DFT results

With DFT-LDA, we obtain for Hg2ZnTe3 (Imm2) (-0.75% isotropic strain within the (010) plane) a volume per atom of 30.8 A^3/atom.

Calculations on ordered Ga1.5Al0.5O3 (Cm) (-0.5% isotropic strain within the (100) plane) with MACE-MPA-0 (machine-learned potential) yield a volume per atom of 10.5 A^3/atom.

With MS2, we obtain for SnO2 (P6222) (under an applied pressure of 4 GPa) a volume per atom of 20.8 A^3/atom. Experimentally, SnO2 (P42/mnm) at ambient pressure has a volume of 11.91 Å³/atom (diffraction).

Calculations on Fe2S3 (R-3c) with CHGNet 0.3.0 (machine-learned potential) (remark: doubtful: it relaxed to a cell whose proportions differ from the given one's by over 8%) yield a volume per atom of 13.9 A^3/atom.

With DFT (PBEsol), we obtain for HfCo6Ge3Si3 (P-6m2) a volume per atom of 12.3 A^3/atom.

With DFT-LDA, we obtain for Nb3V3Sn2 (R32) (+0.8% isotropic strain within the (0001) plane) a volume per atom of 16.3 A^3/atom.

Calculations on NbSiC2 (P3m1) with DFT (r2SCAN) yield a volume per atom of 12.3 A^3/atom.

With PBE+D3(BJ), we obtain for 2H-WSe2 (-1.5% isotropic strain within the (0001) plane) a volume per atom of 19.4 A^3/atom. Experimentally, unstrained WSe2 (P63/mmc) has a volume of 20.15 Å³/atom (diffraction).

With Stillinger-Weber (force field), we obtain for Zn2SSe (Pmn21) a volume per atom of 21.4 A^3/atom.

With PBE+U, we obtain for Lu3MnO6 (Cmc21) a volume per atom of 12.5 A^3/atom.

With DFT-LDA, we obtain for NiPtF6 (R-3) (-1.5% isotropic strain within the (0001) plane) a volume per atom of 10.9 A^3/atom. Experimentally, unstrained NiPtF6 (R-3) has a volume of 12.00 Å³/atom (diffraction).

With DFT-LDA, we obtain for ScGe2SbTe5 (P3m1) a volume per atom of 27.8 A^3/atom.

Calculations on Mo2WO9 (P-3m1) (under an applied pressure of 2.5 GPa) with PET-OMat-S (machine-learned potential) yield a volume per atom of 13.9 A^3/atom.

With AM05, we obtain for ordered Hf0.5Ti0.5VSe4 (Cmm2) a volume per atom of 22.0 A^3/atom.

Calculations on MgGeO3 (R32) (+2.4% isotropic strain within the (0001) plane) with DFT (PBEsol) yield a volume per atom of 10.0 A^3/atom. Experimentally, unstrained MgGeO3 (C2/c) has a volume of 10.88 Å³/atom (293 K, diffraction).

Calculations on ordered Hg0.5Mg0.5Se0.5Te0.5 (Pmm2) with PBE+D3 yield a volume per atom of 30.7 A^3/atom.

Calculations on Na8Fe5O10 (Cm) with PBE+U yield a volume per atom of 14.3 A^3/atom.

With PET-OMat-S (machine-learned potential), we obtain for TiCo (Pm-3m) a volume per atom of 13.3 A^3/atom.

Calculations on AgAlTe2 (I-42d) with CHGNet 0.3.0 (machine-learned potential) yield a volume per atom of 31.2 A^3/atom. As measured, it has a volume of 29.31 Å³/atom (diffraction).

Calculations on LaScMn2O6 (P-3m1) with DFT (PBEsol) yield a volume per atom of 12.4 A^3/atom.

With GFN1-xTB (tight binding), we obtain for NbMoSSe3 (P3m1) (remark: doubtful: it relaxed to a cell whose proportions differ from the given one's by over 8%) a volume per atom of 18.2 A^3/atom.

With DFT (PBEsol), we obtain for AgCuSnBi (P3m1) a volume per atom of 21.7 A^3/atom.

With PBE+U, we obtain for Li2MnSi2O6 (C2/c) a volume per atom of 12.4 A^3/atom.

Calculations on L10 NiFe (P4/mmm) (+2% uniaxial strain along [001]) with EAM (force field) yield a volume per atom of 11.4 A^3/atom. Experimentally, unstrained NiFe (P4/mmm) has a volume of 11.49 Å³/atom (diffraction).